crystal, symmetry, system, functional, remark, result, lab value
ZrMoS3Te, "P3m1, trigonal", at p = 4 GPa, r2SCAN+D3(BJ), -, lattice parameter a 3.293 Å; cell length c 12.62 Å; ρ 5.758 g/cm³; ⟨dNN⟩ 2.532 Å; average Zr-site bond length (3 nearest neighbors) 2.465 Å, -
Mg2Cd3S5, R-3m, -1% biaxial strain in the (10-10) plane, r²SCAN, -, lattice parameter a 3.801 Å; cell length c 46.01 Å; ρ 4.767 g/cm³; ⟨dNN⟩ 2.644 Å; d_min(Mg–first shell) 2.610 Å; distance from Mg to its farthest first-shell neighbor 2.639 Å, -
W2Mo2Si7Ge, I4mm, at 4.5 GPa, r²SCAN, -, lattice parameter a 4.524 Å; cell length c 15.63 Å; ρ 8.606 g/cm³; ⟨dNN⟩ 2.579 Å; d_min(Ge–first shell) 2.601 Å; distance from Ge to its farthest first-shell neighbor 2.645 Å, -
LaSc4, I4/mmm, -1.2% uniaxial strain along [001], GGA-PBEsol, -, lattice parameter a 3.323 Å; cell length c 23.20 Å; ρ 4.133 g/cm³; ⟨dNN⟩ 3.230 Å; d_min(Sc–first shell) 3.203 Å; distance from Sc to its farthest first-shell neighbor 3.448 Å, -
TiMoGe, "Pmmn, orthorhombic", -, GGA-PBEsol, -, lattice parameter a 3.272 Å; unit-cell parameter b 4.085 Å; cell length c 6.980 Å; ρ 7.705 g/cm³; ⟨dNN⟩ 2.592 Å, -
SiP, "R-3m, rhombohedral", at p = 4.5 GPa, r2SCAN+D3(BJ), -, lattice parameter a 3.466 Å; cell length c 21.31 Å; ρ 2.655 g/cm³; ⟨dNN⟩ 2.231 Å; d_min(P–first shell) 2.231 Å; distance from P to its farthest first-shell neighbor 2.231 Å, SiP (Cmc21) at ambient pressure: density 2.4 g/cm³ (powder)
Rh2O3(II)-type In2O3, -, +1.5% equibiaxial strain in (010), HSE, -, lattice parameter a 8.088 Å; unit-cell parameter b 5.431 Å; cell length c 5.681 Å; ρ 7.390 g/cm³; ⟨dNN⟩ 2.140 Å; d_min(O–first shell) 2.139 Å, "In2O3 (Pbcn): a = 7.929, b = 5.482, c = 5.59 Å (powder, on the paper's own axes); unstrained In2O3 (D5_3, Ia-3): density 7.179 g/cm³"
YAuF6, "R-3, rhombohedral", -, GGA-PBEsol, doubtful, lattice parameter a 5.872 Å; cell length c 14.75 Å, -